Calculations on Ag3Au3Sn2 in R3m with PET-MAD-S 1.6 (machine-learned potential) yield a volume per atom of 19.4 Å³/atom.

With rev-vdW-DF2, we obtain for Re2WS4Te2 in P3m1 a volume per atom of 21.2 Å³/atom.

Calculations on trigonal HfMnTe4 in P-3m1 with r2SCAN+rVV10 yield a volume per atom of 28.9 Å³/atom.

With r2SCAN, we obtain for rhombohedral W2GaC in R3m a volume per atom of 13.1 Å³/atom.

Calculations on orthorhombic URe2 in Cmcm with r2SCAN yield a volume per atom of 17.9 Å³/atom. In experiments on it, the volume is 18.12 Å³/atom (diffraction).

With r2SCAN, we obtain for orthorhombic Sc4GeTe3 in Cmmm (Immm ordering, 42% unlike pairs) a volume per atom of 24.6 Å³/atom.

With PET-OMat-S+D3(BJ) (machine-learned potential), we obtain for rhombohedral Li2PdBr6 in R-3 a volume per atom of 24.2 Å³/atom.

With PET-MAD-S 1.6+D3(BJ) (machine-learned potential), we obtain for NbP2 in C2/m (+2% biaxial strain in the (001) plane) a volume per atom of 16.2 Å³/atom.

With PBEsol, we obtain for IrSn2 in Fm-3m (+1.5% biaxial strain in the (110) plane) a volume per atom of 21.4 Å³/atom. In the lab, unstrained IrSn2 (Fm-3m) shows a volume of 21.22 Å³/atom (diffraction).

With r2SCAN, we obtain for tetragonal AuAg8 in I4/mmm a volume per atom of 17.3 Å³/atom.

With r2SCAN, we obtain for tetragonal Sc3PtCu2 in P4/mmm a volume per atom of 17.2 Å³/atom.

With PBEsol, we obtain for orthorhombic Hf2Ti2In in Pmmm (-1% equibiaxial strain in (001)) a volume per atom of 19.4 Å³/atom.